Simulation summary

* K$_5$InS$_4$ (Pbca, No. 61): r²SCAN+rVV10 volume 33.0 Å³/atom
* TaSi$_2$P$_4$ (P$\bar{3}$m1, No. 164): r²SCAN+D4 volume 19.2 Å³/atom
* pyrite-type copper ditelluride: LDA volume 22.4 Å³/atom
* Sr3Al2Si3O12 (Ia-3d): r2SCAN volume 11.2 Å³/atom; vs measured: volume 10.96 Å³/atom (diffraction)
* Ag3CuSi2Te6 (P-1): r²SCAN+rVV10 volume 29.4 Å³/atom
* Mg$_{10}$N (R$\bar{3}$m, No. 166): r2SCAN volume 20.5 Å³/atom
* La$_3$Sc(BO$_3$)$_4$ (P$\bar{1}$, No. 2): r2SCAN volume 12.4 Å³/atom
* KNaV$_2$Mo$_2$O$_{12}$ (P1, No. 1): r²SCAN+rVV10 volume 12.7 Å³/atom
* FeTi$_3$Nb$_2$O$_{12}$ (Cmmm, No. 65): r²SCAN+U volume 11.0 Å³/atom
* RbTlZnSiTe$_4$ (C2/c, No. 15): HSE06 volume 37.3 Å³/atom
* AlAsO$_4$ (aluminium arsenate) (I4$_1$md, No. 109): HSE06 volume 8.9 Å³/atom; vs measured: AlAsO4 (P3121): volume 13.68 Å³/atom (diffraction)
* CaMg$_5$Pd (Cmcm, No. 63): r2SCAN volume 22.7 Å³/atom
* ZnSc$_8$Hf$_6$N$_{15}$ (C2/m, No. 12): r2SCAN volume 11.4 Å³/atom
* VCoSi (F$\bar{4}$3m, No. 216): r2SCAN volume 13.0 Å³/atom; vs measured: VCoSi (Pnma): volume 12.23 Å³/atom (293 K, diffraction)
* Pr$_8$YGa (P4/mmm, No. 123): r2SCAN volume 34.4 Å³/atom
* Mg$_3$Al$_4$C$_4$S (R$\bar{3}$m, No. 166): r2SCAN volume 12.3 Å³/atom
* La$_4$Ru$_2$Cl (R$\bar{3}$m, No. 166): r²SCAN+rVV10 volume 29.2 Å³/atom
* Ta$_7$Sb (F4$_1$32, No. 210): r2SCAN volume 18.4 Å³/atom
* TaIrSi (F$\bar{4}$3m, No. 216): HSE06 volume 17.1 Å³/atom; vs measured: TaIrSi (Pnma): volume 14.64 Å³/atom (diffraction)
* VGa$_3$Sb$_4$ (P$\bar{4}$3m, No. 215): r²SCAN+rVV10 volume 28.8 Å³/atom
* Al2CTe (Pna21): HSEsol volume 18.3 Å³/atom
* YTe$_2$Se (Cmcm, No. 63): vdW-DF3-opt2 volume 27.7 Å³/atom
* Tl$_2$Mg$_3$Te$_4$ (Ibam, No. 72): r²SCAN+rVV10 volume 33.3 Å³/atom
* Pt$_3$Zn$_2$Ga (Pmmm, No. 47): optB86b-vdW volume 14.5 Å³/atom
* Li2NiO3 (C2/m): r²SCAN+U volume 7.9 Å³/atom
* Mo2RuAl4B2 (Cmmm): r2SCAN volume 12.3 Å³/atom
* TiNbO$_4$ (Pc, No. 7): r²SCAN+U volume 11.4 Å³/atom
* Ta$_3$Si$_2$ (P4/mbm, No. 127): r²SCAN+rVV10 volume 15.5 Å³/atom
* SrAu2O4 (I41/a): r2SCAN volume 14.1 Å³/atom; vs measured: volume 13.88 Å³/atom (diffraction)
* Zr$_3$Rh$_2$IrIn$_3$ (P$\bar{6}$, No. 174): LDA volume 18.0 Å³/atom
* LaNi$_2$B$_2$C (lanthanum nickel borocarbide) (I4/mmm, No. 139): r2SCAN volume 11.6 Å³/atom
* AlWSi$_2$ON$_4$F (R3m, No. 160): r2SCAN volume 10.7 Å³/atom